DFT results

## AgYSe2 (#12)
TPSSh results
calculated smallest direct gap: 2.445 eV

## C6H18Si2Se (C2/c)
HSE06+D3 results
calculated smallest direct gap: 5.557 eV

## C14H16Cl2N2O6 (#2), +2.4% (100) biaxial strain
DD-r²SCANH results
calculated smallest direct gap: 4.181 eV

## NbNO2F6 (#12)
HSE06+D3(BJ) results
calculated smallest direct gap: 5.996 eV

## ordered IrI2.5Br0.5 (#8)
HSE results
calculated smallest direct gap: 2.428 eV

## lead hafnium oxide (#148)
GW (G0W0@r²SCAN) results
calculated smallest direct gap: 5.012 eV
experimental value: PbHfO3 (perovskite, Pbam): band gap 3.4 eV (optical measurement)

## GaIn2NaI4 (#10)
MN15 results
calculated smallest direct gap: 2.721 eV

## CaSr2B6O12 (#148), at the lattice parameters of Ba2CaB6O12
HSE results
calculated smallest direct gap: 6.889 eV
median energy of the optical transitions: 13.73 eV

## MgPb5Se3S3 (#123)
MN15 results
remark: doubtful
calculated smallest direct gap: 1.982 eV

## NbCoSr2O6 (#225)
CAM-B3LYP results
calculated smallest direct gap: 6.866 eV

## Si3O4 (P21/c)
HSE results
calculated smallest direct gap: 1.374 eV

## Cu2RbCsSSe (#38)
HSEsol results
calculated smallest direct gap: 2.585 eV

## 3C-carborundum (#216)
RS-DDH results
calculated smallest direct gap: 5.773 eV
experimental value: smallest direct gap 6.0 eV (3C, 298 K)

## Al2Te3 (I41md)
evGW0@r²SCAN results
calculated smallest direct gap: 3.242 eV
experimental value: Al2Te3 (hexagonal, P63mc): band gap 2.3 eV

## Li14P2N6O3 (#147), +2.4% (0001) biaxial strain
WC results
calculated smallest direct gap: 3.943 eV

## GeIBr2 (#12)
CAM-B3LYP results
calculated smallest direct gap: 6.100 eV